DFT results

Crystal & Space group & Case & Theory & Remark & Result & measured \\
\hline
Nd2Cu2O5 & Pbam & - & r²SCAN & - & formation energy per atom -2.34 eV per atom & - \\
orthorhombic ScGe₅ & Cmcm, orthorhombic & (001) slab & r²SCAN & - & work function Φ 4.43 eV & - \\
VGe2 & P6222 & - & r²SCAN+rVV10 & - & incompressibility 149 GPa & - \\
cubic MgHfPtZn & F4̄3m, cubic & (111) slab & r²SCAN & perhaps lowered by a distortion & surface energy γ 1.57 J m⁻² & - \\
cubic NiCuZnGa & F4̄3m, cubic & (110) slab & the study of adsorption in HSE06 (starting from r²SCAN's structures) & - & adsorption energy E_ads of H at the HSE06 level -0.31 eV & - \\
triclinic Sr₁₆Hf₁₅TeO₄₈ & P1, triclinic & - & r²SCAN0 & - & calculated band gap 4.81 eV & - \\
Zr3NbMoMnGe3 & Imm2 & - & r²SCAN & - & shear modulus of elasticity 74 GPa; Young's modulus 189 GPa & - \\
UMoO6 & C2/m & - & r²SCAN+rVV10 & - & atomic volume 14.9 Å³ per atom & UMoO6 (P21/c): volume = 16.21 Å³/atom (diffraction) \\